[r2SCAN+rVV10] Rb2NaYF6 (I4/m): isochoric thermal pressure coefficient γ_V at 300 K from r²SCAN = 3.58 MPa/K
[r2SCAN] Li2TeCl6 (P-31m): magnetic moment per atom = 0.0 μB/atom
[HSEsol] CuPS (Cc): mean atomic volume = 17 Å3/atom
[r2SCAN+D3] (PH3Cl2)(BrCl) (Cm): mean atomic volume = 19 Å3/atom
[r2SCAN] ZrNiAl-type HfRuP: bulk modulus B_0 = 235 GPa
[r2SCAN+U+rVV10] potassium tetrafluoromanganate(III) (P-1): calculated bandgap = 2.9 eV
[HSE06] LuHfO3F (P21): ΔH_f = -3.8 eV/atom
[r2SCAN] NaYbO2 (R-3m): calculated minimum direct band gap = 0.89 eV [expt.: band gap = 4.5 eV (optical absorption)]
[r2SCAN] Ba2CuOsO6 (I4/mmm): maximum atomic magnetic moment μ_max = 0.78 μB, μ_0M_s = 0.22 T, abs((N_↑ − N_↓)/(N_↑ + N_↓)) at E_F = 70 %, energy of the lowest non-ferromagnetic order relative to the ferromagnetic state = 4 meV per magnetic atom
[r2SCAN+U] CoMnO2 (Pna2_1): density = 4.80 g cm⁻³
[r2SCAN+rVV10] Pb2Zn3F12 (R-3): ΔH_f = -2.4 eV/atom
[r2SCAN] CsCrCl3 (C2/c): mean atomic volume = 29 Å3/atom [expt.: CsCrCl3 (P63mc): volume = 28.38 Å³/atom (diffraction)]